Computed values

formula	symmetry	case	method	remark	result	experimental value
trigonal BaSi2	P-3m1	at 0.5 GPa	r2SCAN+D3(BJ)	-	volume 25 Å³/atom	BaSi2 (P-3m1) at ambient pressure: volume = 25.20 Å³/atom (diffraction)
TaVMo2	C2/m, no. 12	-	GGA-PBEsol	-	volume 15 Å³/atom	-
SrO2	Cmcm, no. 63	-	OFR2	-	volume 17 Å³/atom	SrO2 (I4/mmm): volume = 13.76 Å³/atom (diffraction)
NiSi2	Fm-3m	+3.6% biaxial strain in the (111) plane	MACE-MPA-0 (machine-learned potential)	without LO-TO splitting	highest zone-center phonon frequency 284 cm-1	-